First-principles data

rock-salt rubidium bromide, ε_[001] = -2%, uniaxial by r2SCAN+D3(BJ) -> mean atomic volume 39.7 Å^3/atom [measured: unstrained RbBr (Fm-3m): volume 40.65 Å³/atom (diffraction)]
Sn2ZrTiO6 (space group Fm-3m) by PBE+U -> mean atomic volume 13.5 Å^3/atom
Zr2TiPtSi4 (space group Pm), +1% biaxial strain in the (001) plane by SCAN -> D(E) averaged from about 0.2 eV below to about 0.2 eV above EF 0.451 states/eV per atom
Co1 Ni1 Si4 (space group P4/mmm), +1% (001) biaxial strain by DFT-PBEsol -> unit cell dimension a 3.806 Å, length of lattice vector c 5.282 Å, crystallographic density Dx 4.992 g/cc, average nearest-neighbour interatomic distance 2.309 Å, smallest first-neighbour distance of cobalt 2.305 Å, longest Co–X distance (X = first-shell neighbor) 2.305 Å
Ge1 O4 Si1 (space group P321) by HSE03 -> computed direct gap Eg,dir 5.304 eV
O9 Pb3 Ti2 Zr1 (space group P4mm), (001) biaxial strain, ε∥ = +2%, ε⊥ = 0 by DFT-PBE -> hole effective mass (harmonic mean over directions) 0.563 mₑ
CoNiGeSi (space group P21) by WC -> D(E) averaged from about 0.2 eV below to about 0.2 eV above EF 0.450 states/eV per atom
rutile TiO2 (space group P42/mnm), -2% uniaxial strain along [001] by Buckingham (force field) -> lowest zone-center optical phonon frequency (negative if imaginary) 144.8 cm⁻¹
ZnSiN2 (zinc silicon nitride) (space group P3m1), +1% (11-20) biaxial strain by DFT-PBE -> lowest zone-center optical phonon frequency (negative if imaginary) 163.7 cm⁻¹
Al1 C1 W1 Zr1 (space group P-3m1), P3m1 atomic arrangement with 17% mixed pairs by DFT-PBE -> D(E) averaged from about 0.4 eV below to about 0.4 eV above EF 0.389 states/eV per atom
B1 silver bromide, (111) biaxial strain, ε∥ = +1%, ε⊥ = 0 by DFT-PBEsol -> lowest zone-center optical phonon frequency (negative if imaginary) 78.54 cm⁻¹
FeB-type titanium monoboride, +2% (100) biaxial strain by CHGNet 0.3.0 (machine-learned potential) -> mean atomic volume 10.9 Å^3/atom [measured: unstrained TiB (Pnma): volume 10.67 Å³/atom (diffraction)]
MnTiO3 (manganese titanate) (space group R3c) by DFT-PBEsol -> mean atomic volume 10.4 Å^3/atom [measured: MnTiO3 (R-3): volume 10.89 Å³/atom (diffraction)]
Ni1 S3 Sn1 (space group R3m) by vdW-DF-C09 -> mean atomic volume 18.0 Å^3/atom
C3 Nb1 Ta1 Ti1 (space group I4mm), -0.8% (001) biaxial strain by DFT-PBEsol -> mean atomic volume 10.5 Å^3/atom
WTeO6 (space group Pmm2) by PET-MAD-S 1.6 (machine-learned potential) -> mean atomic volume 13.7 Å^3/atom
Ge1 Ir1 Ni1 Si1 (space group Pmn21) by DFT-r2SCAN (remark: doubtful: it includes the strain energy of another functional's geometry) -> formation energy -0.48 eV atom⁻¹
AgCu5Sn2 (space group Amm2) by DFT-PBE -> unit cell dimension a 4.375 Å, unit-cell edge length b 5.760 Å, length of lattice vector c 9.851 Å, crystallographic density Dx 8.870 g/cc, average nearest-neighbour interatomic distance 2.681 Å
Ba2SrHf3O9 (space group P4/mmm) by MACE-MPA-0 (machine-learned potential) (remark: without LO-TO splitting) -> ω_max(Γ) 785 cm⁻¹
WMoGeSi3 (space group Amm2) by DFT (LDA) -> D(E) averaged from about 0.2 eV below to about 0.2 eV above EF 0.111 states/eV per atom
Ag1 Al2 Co1 (space group P4/mmm) by DFT-PBEsol -> formation energy -0.36 eV atom⁻¹
CuNiBr4, sheet by WC -> magnetic moment per atom 0.47 μB per atom
Au8 O3 S1 (space group P-42m), +0.8% (001) biaxial strain by DFT (LDA) -> electron effective mass m* 0.61 mₑ
fluorite-type SiO2 (space group Fm-3m) by DFT (LDA) (remark: doubtful: it includes the strain energy of another functional's geometry) -> energy difference ΔE with respect to the Ima2 phase 1090 meV/atom